Calculated properties

According to r²SCAN, Be2Ge2P3Bi (space group #5) has a ΔHf of -0.13 eV per atom.
At the HLE17 level, AlCdCsP2 (space group #12) shows a calculated band gap of 1.69 eV.
According to SevenNet-l3i5 (machine-learned potential), RhCaS3 (space group #63) (remark: doubtful: it relaxed to a cell whose proportions differ from the given one's by over 8%) has a min. optical phonon freq. at Γ (imag. as negative) of 65.54 cm-1.
According to r2SCAN+rVV10, 2H-WTe2 (space group #194) (2 GPa) has an electron band mass of 0.40 mₑ.
According to HSE06, Sn4CuPd (space group #123) (+0.75% uniaxial strain parallel to [001]) has a volume per atom of 22.6 Å3/atom.
According to HSE06+D3, CuC2N3 (space group #63) (-1% uniaxial strain parallel to [001]) (remark: doubtful) has a hole eff. mass (directional harmonic avg.) of 1.009 mₑ.
According to PBEsol, Au3Ta (space group #59) has a volume per atom of 16.9 Å3/atom.
At the r²SCAN level, LaHgGa (space group P63/mmc) (on the lattice of LaZnGa) shows an average nearest-neighbor distance ⟨dNN⟩ of 2.822 angstrom and an average Hg-site bond length (3 nearest neighbors) of 2.592 angstrom.
At the rev-vdW-DF2 level, T-phase FeBiO3 (+2.4% uniaxial strain parallel to [110]) shows a calculated band gap of 0.51 eV.
At the HSE06 level, CdMg2BN3 (space group #194) shows a calculated Eg^dir of 0.711 eV.
At the HSE06 level, TiSrF6 (space group #166) shows a calculated band gap of 6.56 eV.
According to r2SCAN+rVV10, Be2BO3H (space group R-3c) (+3% biaxial strain in the (0001) plane, other dimensions held) has an electron band mass of 1.41 mₑ.
According to PBEsol, BaF2 (space group #129) (uniaxial [110] strain of -1.5%, laterally clamped) has a calculated band gap of 6.34 eV. In the lab, unstrained BaF2 (cubic fluorite, Fm-3m) shows a band gap of 11.0 eV.
At the PBEsol level, PbCN2 (space group #194) shows a volume per atom of 17.1 Å3/atom. Measurements on PbCN2 (Pna21) find a volume of 15.75 Å³/atom (diffraction).
According to PBEsol, Mg2TaN3 (space group C2/c) has a hole eff. mass (directional harmonic avg.) of 0.589 mₑ, a shear modulus (VRH average) of 73.27 GPa, a VRH-averaged elastic modulus E of 190.0 GPa, a ν_VRH of 0.296 and a vL (polycrystal) of 6.413 km s⁻¹.
At the PBEsol level, AlV2 (space group #139) (in the Nb2Al lattice) shows a calculated band gap of 0.00 eV.
According to MACE-MPA-0+D3(BJ) (machine-learned potential), SiO2 (space group #141) (initialized in the I41/amd phase) has a volume per atom of 20.3 Å3/atom. In experiments on SiO2 (P3221), the volume is 12.56 Å³/atom (diffraction).
At the PBEsol level, AlBN2 (space group #160) shows a min. optical phonon freq. at Γ (imag. as negative) of 300.8 cm-1, an orientationally averaged electronic relative permittivity εr,∞ of 4.884, a direction-averaged n(0) of 2.210 and a signed birefringence (nε − nω) of -0.014.
According to r²SCAN, WTaO4 (space group #31) has a ΔHf of -2.40 eV per atom.
At the LDA level, EuCuSF (space group P4/nmm) shows a magnetization M of 1.75 Bohr magnetons per atom.
According to HSE06, CuCaO2 (space group #11) (4 GPa) has a DOS within ~0.2 eV of EF of 0.159 states/eV per atom.
According to WC, In2Ga3 (space group #166) has a DOS within ~0.2 eV of EF of 0.391 states/eV per atom.
According to r²SCAN, Rh7Ti (space group #225) (+1% (110) biaxial strain) (remark: doubtful: the k-mesh, or the interpolation on it, may be too coarse) has a DOS within ~0.2 eV of EF of 0.865 states/eV per atom.
According to r2SCAN+SOC, Ti3HfO8 (space group #89) has a calculated band gap of 2.56 eV.